Calculated properties

| Crystal | Space group | System | Method | V/N [Å^3/atom] | experiment |
|---|---|---|---|---|---|
| Sr2Bi2O2Te3 | C2/m | - | HSE06+D3 | 26 | - |
| Mg3Pd5 | Pbam | - | r²SCAN | 15 | - |
| ScSeI | Pmmn | - | rev-vdW-DF2 | 30 | - |
| ZrNi4Ir | F-43m | - | r²SCAN | 13 | - |
| U4Os7Si6 | Im-3m | NSP calculation | r²SCAN | 16 | - |
| K2CuSb | Cmcm | - | r2SCAN+rVV10 | 32 | - |
| Cd4ZnO5 | R3m | - | HSEsol | 15 | - |
| Pr3Si2 | P4/mbm | - | r²SCAN | 27 | - |
| Ti4C3N | I-43m | no spin | r²SCAN | 10 | - |
| Al2CS | P-3m1 | - | r2SCAN+rVV10 | 15 | - |
| ZrCdZn2 | P4/mmm | NSP calculation | r²SCAN | 18 | - |
| Sr5Ge3 | I4/mcm | - | r2SCAN+rVV10 | 32 | volume 32.61 Å³/atom (298 K, diffraction) |
| Ca3Pd4P4 | Immm | - | r²SCAN | 17 | - |
| MgCd2SeS2 | Cc | - | r2SCAN+rVV10 | 25 | - |
| Hf3SnO8 | P1 | - | HSEsol | 11 | - |
| Mg2InSbO6 | R3 | - | r²SCAN | 11 | - |